r2SCAN predicts that Y2Cu2In [P4/mbm, no. 127] has a density of 6.61 g/cc, a formation energy with respect to competing phases of -25 meV atom⁻¹, an E_coh of 4.12 eV/atom and a N(EF) of 0.80 per eV per atom.
r2SCAN predicts that a (001) slab of Y2W2C3 [C2/m, no. 12] has a vacuum work function of 4.5 eV.
r2SCAN predicts that Sc4SiS2 [Cmc21] has a net spin moment of 0.0 μB per atom.
r2SCAN+U gives Mg2Mn3O8 [P63mc, no. 186] a MFP above which phonons contribute half of κL at 300 K from the Boltzmann transport equation with r²SCAN+U of 73.6 nm, a Γ_4ph/Γ_total of heat-carrying phonons at 300 K (r2SCAN+U, BTE) of 2.0 % and an enhancement of lattice thermal conductivity by isotopic purification at 300 K (r2SCAN+U) of 0.7 %.
r2SCAN gives BaGeS3 [P21/c, no. 14] a LTC in the direction of easiest heat flow at 300 K from the phonon Boltzmann equation at the r2SCAN level of 0.53 W/mK.
a fit to the RPA's screening (on r2SCAN's bands) gives CaZnTeSe [R3m, no. 160] a screening wave vector of 1.13 Å⁻¹.
r2SCAN predicts that a (211) slab of LiY2AlO [P4/mmm, no. 123] has a vacuum work function of 3.0 eV.
r2SCAN+rVV10 gives Hf4TaN4 [I4/m] a calculated bandgap energy of 0.0 eV.
r2SCAN predicts that Ba3Yb2O5Te [P4/mmm] has a shear modulus μ of 36 GPa and an E-modulus of 93 GPa.
r2SCAN gives a (010) slab of CsCuHfSe3 [Cmcm, no. 63] a surface energy of 0.3 J/m2.
PBEsol gives LaMo5O8 [P21/c] a B0 of 208 GPa.
r2SCAN, from the optical spectrum predicts that Ti5In2Sb [I4/mmm] has a plasma frequency of the Drude term of 2.53 eV.
Boltzmann equation in r2SCAN+rVV10, with Zn's mass set to 200.6 gives Mg2ZnTe3 [Cc] (temperature: 300, mass of: Zn, mass: 200.6) an orientation-averaged phonon thermal conductivity at 300 K from the Boltzmann transport equation using r²SCAN and a modified mass for one element of 4.19 W/mK, a lattice thermal conductivity along the most conductive direction at 300 K (BTE, r2SCAN, atomic mass of one element changed) of 4.60 W/mK, a smallest principal component of the lattice thermal conductivity tensor at 300 K from the Boltzmann transport equation with r²SCAN and a modified mass for one element of 3.77 W/mK, a ratio of maximum to minimum directional lattice thermal conductivity at 300 K from the Boltzmann transport equation with r2SCAN and an altered atomic mass for one element of 1.22, a κ_lat (avg., isotopically pure, 300 K, r2SCAN-BTE, mass of one element modified) of 4.33 W/mK and a r²SCAN BTE mode-averaged phonon linewidth normalized by frequency at 300 K with mass substitution on one element of 1.05 %.
As measured, Zn2VN3 (alloy, P63mc) has a band gap of 2.15 eV (film, optical transmittance edge). G0W0@r2SCAN gives Zn2VN3 [Cmc21] (start: r²SCAN) a G0W0-corrected r2SCAN minimum direct band gap of 2.58 eV and a difference between the direct and fundamental band gaps (G0W0 from r2SCAN) of 0.21 eV.
r2SCAN predicts that orthorhombic Bi2MoO6 has a shear modulus μ of 46 GPa and an E-modulus of 103 GPa.
r2SCAN gives Sb2O2Se [I4/mmm] a calculated bandgap energy of 0.3 eV.
r2SCAN gives SrCeO3 [R3c, no. 161] a shear modulus μ of 49 GPa and an E-modulus of 129 GPa.
HSE06 gives HgCrTeO6 [C2/c] a calculated bandgap energy of 2.9 eV.
r2SCAN+rVV10 gives Ba3ThSe7 [Imm2, no. 44] a B0 of 44 GPa.
r2SCAN gives NbMo6 [R-3m, no. 166] a B0 of 258 GPa.
r2SCAN+rVV10 predicts that Cd4ZnSe5 [R3m, no. 160] has a phononic thermal conductivity κph parallel to the crystallographic a axis at 300 K from the BTE at the r2SCAN level of 4.22 W/mK, a lattice thermal conductivity along the b axis at 300 K (BTE, r2SCAN) of 4.22 W/mK, a κL,c(300 K) from DFT (r2SCAN) + phonon BTE of 3.73 W/mK, a phonon MFP at 50% of cumulative κL at 300 K from the Boltzmann transport equation with r2SCAN of 87.5 nm, an isotope-pure κph at T = 300 K, averaged over directions (BTE, r2SCAN) of 4.12 W/mK and a τ_4ph⁻¹/τ_tot⁻¹ for heat-carrying modes (r2SCAN-BTE, T = 300 K) of 31.4 %.
AMSET without the carriers' screening of phonons (r2SCAN's bands fitted to HSE06's, with spin-orbit coupling) predicts that monoclinic SrBiO3 has a POP share of the total electron scattering rate at 900 K (pure crystal) of 98 %, an n-type power factor anisotropy at 900 K (AMSET, best-axis peak over worst-axis value at the same doping) of 1.4, a maximum n-type power factor along the best axis at 900 K (AMSET) of 7.7 μW/(cm K²), an electrical conductivity σ calculated with AMSET for 10¹⁹ cm⁻³ electron doping at 900 K of 18 S/cm and an electron drift mobility μ computed using AMSET at a carrier density of 10¹⁹ cm⁻³ and 900 K of 11 cm²/(V s).
Meep, on r2SCAN predicts that La4PdCu3 [Pmm2, no. 25] has a wire-grid PER at 365 nm of 23.3 dB and a pass-axis transmittance of the wire grid at 365 nm of 65 %.
As measured, NaAlSi2O6 (C2/c) has a density of 3.347 g/cm³ (clinopyroxene, 300 K). r2SCAN predicts that jadeite (NaAlSi2O6) [C2/c, no. 15] has a density of 3.34 g/cc, a formation energy with respect to competing phases of -6 meV atom⁻¹ and an E_coh of 6.11 eV/atom.